[DFT (r2SCAN)] Nb3Mn6GaGe2 (space group Immm, #71): computed band gap = 0.00 eV
[hybrid DFT (HSE06)] VSb2O4 (space group P42/mbc, #135): computed band gap = 0.00 eV
[GW (G₀W₀@r2SCAN)] Ba2V3(BF4)F18 (space group R3, #146), start: r²SCAN: computed band gap = 8.04 eV
[hybrid DFT (HSE06)] BaSnRuO5 (space group Pbam, #55): computed band gap = 1.95 eV
[DFT (r2SCAN)] full-Heusler Fe2TiSi: computed band gap = 0.80 eV; vs observed: Fe2TiSi (full Heusler L2_1, Fm-3m): band gap = 0.4 eV (film, 300 K, optical absorption)
[DFT (r2SCAN)] CaScCF (space group R3m, #160): computed band gap = 0.00 eV
[hybrid DFT (HSE06)] inverse spinel dimagnesium titanate (space group Imma, #74): computed band gap = 4.36 eV
[hybrid DFT (HSE06)] CaAs2O6 (space group P-31m, #162): computed band gap = 5.71 eV
[DFT (r2SCAN)] Sc2ZrSnO6 (space group P1, #1): computed band gap = 1.75 eV
[GW (G₀W₀@HSE06)] KGa3Te8Cl12 (space group R32), start: HSE06: computed band gap = 2.98 eV
[HSE06 with spin-orbit coupling] CsMoO3F (space group P-421m, #113): computed band gap = 2.91 eV
[hybrid DFT (HSE06)] TiMo2N4 (space group Cm, #8): computed band gap = 0.00 eV